Calculated properties

According to PET-OMat-S (machine-learned potential), D019 Co3W (space group #194) (-2.4% biaxial strain in the (0001) plane) has an E_strain of 24.34 meV per atom and a mean in-plane normal stress in the tension-positive convention of -14.85 GPa.

According to PBEsol+D3(BJ), AgMg2BaSi (space group #107) has an average DOS within approximately ±0.2 eV of the Fermi level of 0.435 states/eV per atom.

At the DFT-HSE06 level, MnRb2Br4 (space group #139) (remark: not the ground state) shows a largest atomic spin magnetic moment of 4.561 μ_B.

At the DFT-r2SCAN level, In2SiO (space group I-42d) shows a mass density of 5.338 g/cm^3, an average nearest-neighbor distance of 2.337 Å, an a of 5.444 Å, a unit-cell parameter c of 11.49 Å and a ⟨dNN⟩ (In site, 2-fold coordination) of 2.262 Å.

At the DFT-PBEsol level, Mn5Fe2Co3 (space group P4/mmm) shows an average DOS within approximately ±0.2 eV of the Fermi level of 0.965 states/eV per atom, a degree of spin polarisation around EF of 77.60 % and a largest atomic spin magnetic moment of 2.638 μ_B.

According to vdW-DF-cx, CoRh5 (space group #164) (+1% biaxial strain in the (0001) plane) has an average DOS within approximately ±0.2 eV of the Fermi level of 1.321 states/eV per atom, a degree of spin polarisation around EF of -6.96 % and a largest atomic spin magnetic moment of 1.637 μ_B.

At the PBE+U level, Mn2Rb4O5 (space group #15) shows a magnetic moment per atom of 0.7 Bohr magnetons per atom.

At the rev-vdW-DF2 level, Ga2In4Te3Se3 (space group #156) (-1.2% biaxial strain in the (0001) plane) shows a cell volume per atom of 31 Å³/atom.

At the DFT-r2SCAN level, YLu2As3 (space group I4/mmm) shows a cell volume per atom of 24 Å³/atom.

According to DFT-r2SCAN, YScSb (space group P4/nmm) has a heat of formation of -1.0 eV/atom.

According to DFT-r2SCAN, chalcopyrite GaAgSe2 (space group #122) (+0.75% shear strain between [110] and [001]) has an effective mass of electrons of 0.10 m_0.

At the DFT-r2SCAN level, Ga4Sb3N (space group #221) shows a heat of formation of 0.5 eV/atom.

At the DFT-r2SCAN level, MgAgAs-type PtTiGe (+0.75% uniaxial strain along [110]) (remark: doubtful) shows an effective mass of electrons of 0.57 m_0.

According to r2SCAN+D3(BJ), C7H7NO2S4 (space group #14) has an a of 6.230 Å, a lattice constant b of 3.956 Å, a unit-cell parameter c of 40.28 Å, a mass density of 1.776 g/cm^3, an average nearest-neighbor distance of 1.258 Å and a β (conventional cell) of 90.55 degrees. In experiments on C7H7NO2S4 (P21/c), a = 6.239, b = 3.993, c = 40.372 Å (100 K, synchrotron powder X-ray diffraction, on the paper's own axes).

At the DFT-r2SCAN level, TaMoSi2C4 (space group P3m1) (remark: doubtful: it includes the strain energy of another functional's geometry) shows a heat of formation of 0.0 eV/atom.

At the DFT-PBEsol level, Fe3Co3Pt2 (space group Fmmm) (-1.5% biaxial strain in the (010) plane) shows an a of 7.144 Å, a lattice constant b of 7.418 Å, a unit-cell parameter c of 7.181 Å, a mass density of 12.82 g/cm^3, an average nearest-neighbor distance of 2.532 Å and a smallest first-neighbour distance of iron of 2.532 Å.